DFT results

| crystal | space group | case | observed | method | remark | result |
|---|---|---|---|---|---|---|
| orthorhombic SrGa2Sn2 | Imm2, no. 44 | - | - | DFT-PBE | - | D_calc 5.620 g/cm³; mean nearest-neighbour distance 2.911 angstrom; a 5.032 angstrom; cell length b 5.189 angstrom; lattice constant c 10.51 angstrom; average Sn-site bond length (first coordination sphere) 2.880 angstrom |
| RbMnNiF6 | Imma | - | - | PBE+U | - | a 7.205 angstrom; cell length b 7.718 angstrom; lattice constant c 10.18 angstrom |
| monoclinic GeSn3S5Se3 | Pm, no. 6 | +1.6% biaxial (001) strain at constant perpendicular cell length | - | PBE+D3(BJ) | doubtful: the k-points may have missed a band edge, or a crossing of bands | mh* (harmonic average over directions) 0.723 m_e |
| monoclinic Sn2GeSiO8 | C2/m, no. 12 | - | - | SevenNet-0 (machine-learned potential) | - | G_Hill 107.9 GPa; VRH-averaged elastic modulus E 277.5 GPa; νH 0.286; polycrystalline P-wave velocity 7.719 km s⁻¹; transverse sound velocity vt of the polycrystalline aggregate 4.228 km s⁻¹; Debye temperature from elastic wave velocities 637.2 K |
| HfSiO4 | Fmmm | +2.4% biaxial strain in the (100) plane | - | DFT (LDA) | doubtful | mh* (harmonic average over directions) 1.545 m_e |
| monoclinic W7Mo | C2/m, no. 12 | -2.4% (001) biaxial strain | - | GFN1-xTB (tight binding) | - | strain energy per atom 33.12 meV/atom; direction-averaged in-plane stress σip (positive for tension) -13.47 GPa |
| trigonal Mg2AsCl | P3m1, no. 156 | +1.2% (0001) biaxial strain | - | GW (G0W0 from LDA) | - | theoretical Eg (direct) 2.046 eV |
| hexagonal close-packed lithium | - | - | volume = 21.34 Å³/atom (78 K, diffraction) | DFT (LDA) | - | cell volume per atom 18.6 A^3/atom |
| monoclinic lithium metavanadate | - | uniaxial strain ε = +1.5% along [001] | - | PET-MAD-S 1.6 (machine-learned potential) | - | cell volume per atom 11.7 A^3/atom |
| tetragonal HfZr3O8 | P-4m2, no. 115 | - | - | MACE-MPA-0 (machine-learned potential) | without LO-TO splitting | maximum zone-center phonon frequency (no LO-TO splitting) 660 1/cm |
| In3ScN4 | P3m1 | - | - | DFT-HSE06 | - | theoretical Eg (direct) 1.384 eV |
| orthorhombic HfTa2NbC4 | Cmmm, no. 65 | uniaxial strain ε = -3% along [100] | - | DFT-PBEsol | - | theoretical energy band gap 0.00 eV |